1. tetragonal CuAg₄ in I4/mmm, tetragonal, neutral Cu antisite on the Ag site (Cu_Ag) (next to 8 Ag and 4 Cu), 25-atom cell, Cu-rich: SevenNet-l3i5 (machine-learned potential) formation energy E_f 0.22 eV
2. triclinic Zn₆SiGe₂O₁₂ in P1, triclinic: MACE-MPA-0 (machine-learned potential) shear sound speed (polycrystalline) 2.625 km s⁻¹, elastic Debye temperature θD 368.8 K
3. AuInSn in Cm, Cd substituting for In (site 2 of 4), 1 in 12: PBEsol density of electronic states g(E) within roughly 0.4 eV on either side of the Fermi level 0.376 states/eV per atom
4. monoclinic MoRb₂O₂S₂ in C2/c, monoclinic: PBEsol volume 25.2 Å^3/atom
5. cubic CuBC₄N₄ in P-43m, cubic, Mn substituting for Cu (Mn_Cu), 1 in 4: r2SCAN length of lattice vector a 5.405 Å, average distance from the impurity site to the 4 nearest atoms 1.987 Å, ΔV/V (per-atom volumes) 1.119 %
6. cubic WCoSrBaO₆ in F-43m, cubic, neutral Sr antisite on the Ba site (Sr_Ba), 40-atom cell, from the pure elements: LDA (remark: not the ground state; doubtful: it includes the strain energy of another functional's geometry) formation energy E_f 0.17 eV
7. trigonal Al₃NiPtCoZr₃ in P3, trigonal: LDA density of electronic states g(E) within roughly 0.4 eV on either side of the Fermi level 0.501 states/eV per atom
8. (100) tetragonal NiCoIr₂ surface in I-4m2, tetragonal, 5.4 Å film: HSE06 total magnetic moment per atom 0.94 μB per atom
9. P-AlTi₃C: r2SCAN Poisson's ratio from the Hill-averaged bulk and shear moduli 0.228, longitudinal wave velocity of the polycrystalline aggregate 8.549 km s⁻¹, shear sound speed (polycrystalline) 5.072 km s⁻¹, elastic Debye temperature θD 686.2 K [expt.: Poisson's ratio = 0.25 (powder)]
10. Ti4CuBi2 in C2/c: r2SCAN+rVV10 density of electronic states g(E) within roughly 0.4 eV on either side of the Fermi level 1.139 states/eV per atom
11. (010) orthorhombic PtY₂Si surface in Amm2, orthorhombic, 4.0 Å film: rev-vdW-DF2 (remark: doubtful: it includes the strain energy of another functional's geometry) E_surf 1.46 J/m2
12. Bi₂CaS₄, two-dimensional (2D) nanosheet: HSE06 length of lattice vector a 4.029 Å, thickness d from the bottommost to the topmost atom 9.843 Å
13. Sc5GeTe5 in C2/m, (100) surface, 12.1 Å film: r2SCAN E_surf 0.95 J/m2
14. Li2Sn2Se3 in P-1: PBEsol length of lattice vector a 4.261 Å, unit cell dimension b 6.634 Å, c 6.842 Å
15. tetragonal SnZnSc₆N₈ in P-42m, tetragonal, Y substituting for Sc (Y_Sc) (site 2 of 3), 1 in 12: vdW-DF-cx (remark: doubtful: it includes the strain energy of another functional's geometry) energy of substitution 0.52 eV
16. hexagonal TaLaSi₃ in P6₃/mmc, hexagonal: PET-OMAD-S (machine-learned potential) formation energy per atom -0.61 eV atom⁻¹
17. SrCa5S6 in C2/m, Bi substituting for S (site 1 of 2), 1 in 18: DD-PBE0 (remark: doubtful) computed largest gap near EF 1.239 eV
18. Ta4Ga2N in Pbam: r2SCAN+SOC (remark: doubtful: it includes the strain energy of another functional's geometry) formation energy per atom -0.55 eV atom⁻¹
19. (010) monoclinic AuBaSbTe₃ surface in P2₁/m, monoclinic, 6.7 Å film: vdW-DF2 conduction band minimum below the vacuum level 3.93 eV
20. orthorhombic Ga₂NiCa in Cmcm, orthorhombic: PBEsol density of electronic states g(E) within roughly 0.2 eV on either side of the Fermi level 0.453 states/eV per atom
21. monoclinic Al₂Ag₅CuNi₂ in Pm, monoclinic: r2SCAN total magnetic moment per atom 0.09 μB per atom
22. La7Bi3N2 in I4/mmm, In substituting for Bi (9-fold site), 1 in 6: r2SCAN length of lattice vector a 5.078 Å, c 27.02 Å, average distance from the impurity site to the 9 nearest atoms 3.515 Å, ΔV/V (per-atom volumes) 0.122 %
23. Na5CuO2Te in P4/mmm, I substituting for Te, 1 in 4: r2SCAN length of lattice vector a 4.704 Å, c 8.270 Å, average distance from the impurity site to the 12 nearest atoms 3.377 Å, ΔV/V (per-atom volumes) -0.393 %
24. monoclinic Cu₂Mg₂Ca in C2/m, monoclinic: r2SCAN density of electronic states g(E) within roughly 0.4 eV on either side of the Fermi level 0.428 states/eV per atom